| Formula | Symmetry | System | Theory | Remark | Result | experiment |
|---|---|---|---|---|---|---|
| Cu3Mg2O5 | Imm2 | - | PBEsol | - | volume 10.5 Å³/atom | - |
| Ti2PbBaO6 | Pmm2 | -1.5% biaxial strain parallel to (100) | MACE-MPA-0 (machine-learned potential) | - | energy relative to the unstrained cell 2.288 meV/atom; mean in-plane stress, positive in tension -1.819 GPa | - |
| Co2Fe2BC | Pm | uniaxially strained by +1.5% along [100] | PET-OMat-S (machine-learned potential) | - | volume 9.6 Å³/atom | - |
| TaTiSi4 | Amm2 | - | r²SCAN | doubtful: it includes the strain energy of another functional's geometry | energy of formation -0.40 eV/atom | - |
| CoPdNi2 | C2/m | -1% uniaxial strain along [100] | PBE | - | longest distance from Co to its first shell of neighbours 2.604 Å; mean transverse strain 0.292 % | - |
| AlTi4C3 | P63/mmc | - | PBE | - | volume 12.1 Å³/atom | - |
| GeTi3O8 | R3m | +3.6% biaxial strain parallel to (0001) | PET-OMAD-S (machine-learned potential) | - | volume 24.0 Å³/atom | - |
| Se2MoO9 | Cmmm | - | PBEsol | - | density 4.204 g/cm³; mean distance to the nearest neighbour 1.817 Å; lattice constant a 6.906 Å; lattice constant b 12.34 Å; lattice constant c 3.689 Å; mean distance from the Se site to its 6 nearest neighbours 1.826 Å | - |
| ordered Hf0.25Ti0.75O2 | Pmmm | - | PBEsol | - | volume 10.9 Å³/atom | - |
| Ga4Sb3P | P-43m | - | MACE-MPA-0 (machine-learned potential) | - | bulk modulus 53 GPa | - |
| MoZrS4 | Cm | - | r2SCAN+D3(BJ) | - | mean distance from the Zr site to its 6 nearest neighbours 2.549 Å | - |
| Mg2GeSiN4 | P21 | - | HSE06@PBE | - | calculated smallest direct gap 5.166 eV | - |
| Si5C | I-4m2 | uniaxially strained by +2% along [001] | optB88-vdW | - | volume 16.9 Å³/atom | - |
| WTaC2 | Pmm2 | +2% biaxial strain parallel to (001) | PBE | - | volume 11.4 Å³/atom | - |
| ordered ZnS0.875Se0.125 | P3m1 | - | PBEsol | - | energy of formation -0.80 eV/atom | - |
| Ag2Ge2O3 | R-3m | pressure: 4.5 GPa | PET-OMAD-S (machine-learned potential) | without LO-TO splitting | top optical phonon 701 cm-1 | - |
| CoSbO4 | I-4m2 | -0.8% biaxial strain parallel to (100) | SevenNet-l3i5 (machine-learned potential) | - | volume 12.3 Å³/atom | - |
| ordered Sc0.5Al0.5N | P3m1 | pressure: 10 GPa | PBEsol | without LO-TO splitting | top optical phonon 713 cm-1 | - |
| rock-salt SnS | Fm-3m | - | SevenNet-l3i5 (machine-learned potential) | - | bulk modulus 58 GPa | SnS (alpha): bulk modulus = 36.6 GPa |
| Mg2CaSb2 | P-3m1 | constrained to the CaMg2Bi2 lattice | r²SCAN | - | mean distance to the nearest neighbour 2.983 Å; mean distance from the Sb site to its 7 nearest neighbours 3.094 Å | - |
| Na2SeO | P-6m2 | - | SevenNet-0 (machine-learned potential) | - | elastic constant C11 24.11 GPa; elastic constant C12 57.31 GPa; elastic constant C13 16.88 GPa; elastic constant C33 49.83 GPa; elastic constant C44 10.18 GPa | - |
| L12 AgCu3 | - | -1% biaxial strain parallel to (001) | PBEsol | - | density of states within about 0.2 eV of the Fermi level 0.275 states/eV per atom; energy relative to the unstrained cell 1.748 meV/atom; mean in-plane stress, positive in tension -1.836 GPa | - |
| Zr2Ag | I4/mmm | - | PET-MAD-S 1.6 (machine-learned potential) | - | lowest optical phonon at the zone centre (negative if imaginary) 120.1 cm⁻¹ | - |
| rutile-type zirconia | - | - | PBE | - | calculated smallest direct gap 3.753 eV | ZrO2 (monoclinic, P21/c): smallest direct gap = 5.3 eV (electron energy loss spectroscopy) |
| ordered ZnS0.8Se0.2 | R3m | pressure: 6 GPa | PBEsol | - | lattice constant a 3.738 Å; lattice constant c 45.97 Å; density 4.783 g/cm³; mean distance to the nearest neighbour 2.279 Å; shortest distance from S to its first shell of neighbours 2.261 Å; longest distance from S to its first shell of neighbours 2.281 Å | - |
| Pd2BaP2 | I4/mmm | initial space group C2/m | PBE | - | energy of formation -0.77 eV/atom | - |
| Re2FeCu | Pmm2 | -3.6% uniaxial strain along [001], other dimensions held | PBE | - | mean distance to the nearest neighbour 2.609 Å; shortest distance from Cu to its first shell of neighbours 2.605 Å; longest distance from Cu to its first shell of neighbours 2.669 Å | - |
| LiBaTeF | P4/nmm | - | PET-MAD-S 1.6+D3(BJ) (machine-learned potential) | - | lowest optical phonon at the zone centre (negative if imaginary) 73.39 cm⁻¹ | - |
| cadmium telluride | - | - | rSCAN | - | volume 35.4 Å³/atom | volume = 34.01 Å³/atom (diffraction) |
| ReCoSr2O6 | I4/m | - | PBE | not the ground state | lattice constant a 5.582 Å; lattice constant c 8.019 Å; density 6.864 g/cm³; mean distance to the nearest neighbour 2.076 Å | a = 5.563, c = 7.952 Å (diffraction) |
| ordered Hf0.5Zr0.5B | Pmc21 | - | PET-MAD-S 1.6 (machine-learned potential) | - | lowest optical phonon at the zone centre (negative if imaginary) 122.3 cm⁻¹ | - |
| FeIrPdNi | Pmmm | - | PBE | - | mean Fermi velocity 3.367 10⁵ m/s; spin polarisation near the Fermi level -5.55 %; largest spin moment on one atom 3.120 μB | - |